DFT results

ordered InP$_{0.4}$As$_{0.6}$ (1 0 0) surface (space group I-4m2), film 8.5 angstroms in thickness by PBEsol -> calculated smallest direct gap 0.950 eV; vs experiment: InP0.4As0.6 (alloy, F-43m): band gap 0.79 eV (film, 77 K, photoluminescence)
YAgS$_2$ (1 0 0) surface (space group P2/m), film 6.5 angstroms in thickness by HISS -> calculated smallest direct gap 3.448 eV
ScGaN2 (space group C2/m), (010) surface, 6.2 Å film by PBEsol (remark: doubtful: the cells may differ in a second way, such as a distortion that only some of them made, so their differences needn't come from the stated change) -> calculated smallest direct gap 0.723 eV
IrAsTe, (010) film, about 12 Å thick, with S for the outermost Te by HISS -> calculated smallest direct gap 1.943 eV
RbLiBr2 (space group Immm), (100) surface, 8.5 Å film by HISS -> calculated smallest direct gap 5.571 eV
Mg$_2$CdN$_2$ (1 1 0) surface (space group I4/mmm), film 8.8 angstroms in thickness by HSE03 -> calculated smallest direct gap 1.207 eV
NaLiTe (space group P4/nmm) by r2SCAN -> calculated smallest direct gap 3.030 eV
GaBNP (space group P3m1) by LDA -> calculated smallest direct gap 0.477 eV